First-principles data

Crystal	Symmetry	Case	Functional	Result	expt.
hexagonal Pt₅Y	P6/mmm	Sc_{Y} center, 1 in 6	r²SCAN	unit cell dimension a 5.302 Å; unit-cell edge length c 4.432 Å; mean dopant–neighbour distance over the 18 closest atoms 3.302 Å; relative change in volume per atom -0.479 %	-
monoclinic AlAsGa₂Sb₂	P2₁	-	GGA-PBEsol	unit cell dimension a 4.218 Å; b lattice parameter 6.953 Å; unit-cell edge length c 11.16 Å	-
InTe	I4/mcm	-	GGA-PBEsol	unit cell dimension a 8.308 Å; unit-cell edge length c 7.045 Å	a = 8.437, c = 7.139 Å (TlSe type, tetragonal)
orthorhombic ClTl	Cmcm	Se_{Cl} center, 1 in 12	r²SCAN	unit cell dimension a 4.223 Å; b lattice parameter 12.19 Å; unit-cell edge length c 4.748 Å; mean dopant–neighbour distance over the 5 closest atoms 3.123 Å; relative change in volume per atom -0.164 %	-
rhombohedral AlGaS₃	R3̄	-	GGA-PBEsol	unit cell dimension a 6.073 Å; unit-cell edge length c 16.44 Å	-
cubic AlNbRu₂	Fm3̄m	-	r²SCAN	unit cell dimension a 6.155 Å	a = 6.135 Å (diffraction)
orthorhombic ordered ZnS₀.₄Se₀.₄Te₀.₂	Imm2	Sb_{Se} center (site 2 of 2), 1 in 6	GGA-PBEsol	unit cell dimension a 3.975 Å; b lattice parameter 3.966 Å; unit-cell edge length c 28.43 Å; mean dopant–neighbour distance over the 4 closest atoms 2.543 Å; relative change in volume per atom 1.529 %	-
HfSnGe2O8	I-4	F substituting for O (2-fold site), 6.25% F	GGA-PBEsol	unit cell dimension a 4.885 Å; unit-cell edge length c 10.75 Å; ⟨dNN⟩ at the dopant site 2.067 Å; relative change in volume per atom 3.255 %	-
SbGaSe2Te	-	sheet	GGA-PBEsol	unit cell dimension a 3.912 Å; mean nearest-neighbor separation 2.750 Å; vertical distance between the top and bottom atoms 6.583 Å; average distance from Te to its 3 nearest neighbors 2.919 Å	-
tetragonal Cl₃Mg₂PSn	P4/mmm	Si_{P} center, 1 in 4	DFT-LDA	unit cell dimension a 5.356 Å; unit-cell edge length c 5.392 Å; mean dopant–neighbour distance over the 6 closest atoms 2.677 Å; relative change in volume per atom 0.619 %	-
monoclinic Cd₂Hg₃S₃Te₃Zn	Cm	-	r²SCAN	unit cell dimension a 7.569 Å; b lattice parameter 13.13 Å; unit-cell edge length c 7.511 Å	-
WMoSe2Te2	P-6m2	P substituting for Se, 25% P	rev-vdW-DF2	unit cell dimension a 3.403 Å; unit-cell edge length c 13.37 Å; mean dopant–neighbour distance over the 3 closest atoms 2.440 Å; relative change in volume per atom -2.283 %	-
trigonal ordered Sn₀.₁₂₅Ge₀.₆₂₅Si₀.₂₅	P3m1	-	GGA-PBEsol	unit cell dimension a 4.033 Å; unit-cell edge length c 13.31 Å	-
rhombohedral CrF₃	R3̄c	-	GGA-PBEsol	unit cell dimension a 4.909 Å; unit-cell edge length c 13.22 Å	a = 4.986, c = 13.214 Å (time-of-flight neutron powder diffraction)
monoclinic In₂O₇Si₂	C2/m	-	GGA-PBEsol	unit cell dimension a 6.634 Å; b lattice parameter 8.659 Å; unit-cell edge length c 4.731 Å	a = 6.626, b = 8.604, c = 4.707 Å (single crystal, 300 K, single-crystal X-ray diffraction, on the paper's own axes)
cubic InLaPt₄	F4̄3m	-	GGA-PBEsol	unit cell dimension a 7.635 Å	-